compound, symmetry, functional, atomic volume [A^3/atom], measured
F₆LaLiSr, P3, r²SCAN+rVV10, 12.8, -
As₂ScY₂, P4/mbm, r²SCAN, 22.8, -
PRe₃, C2/m, GGA-PBE, 14.3, -
Ga₄LuZr₅, P4/m, r²SCAN, 20.4, -
Ca₂Ge₂O₇Sr, I4/mmm, r²SCAN, 11.4, -
wurtzite BeO, P63mc, HSE, 6.8, volume = 6.90 Å³/atom (diffraction)
GeO₄Si, I4̄, HSE, 15.8, -
ReSTe, F4̄3m, r²SCAN+rVV10, 21.3, "volume = 21.11 Å³/atom (296 K, diffraction)"
B₂C₂MgO₁₂V₃, P1̄, r²SCAN, 9.2, -
Ga₂La, I4₁/amd, r²SCAN, 23.8, Ga2La (P6/mmm): volume = 23.71 Å³/atom (diffraction)
RbSe₂Tl, I4̄m2, HSEsol, 31.0, -
rhombohedral Bi₂Te₃, -, vdW-DF-cx, 34.2, volume = 33.87 Å³/atom (diffraction)
Mg₃NiO₄, C2/c, r²SCAN+U, 9.2, -
Cs3CuBr2F3, C2/m, r²SCAN, 28.4, -
F₆NaP, Fm3̄m, GGA-PBE, 15.7, volume = 13.79 Å³/atom (diffraction)
Co₂NaO₄, P2₁/m, r²SCAN+U, 10.8, -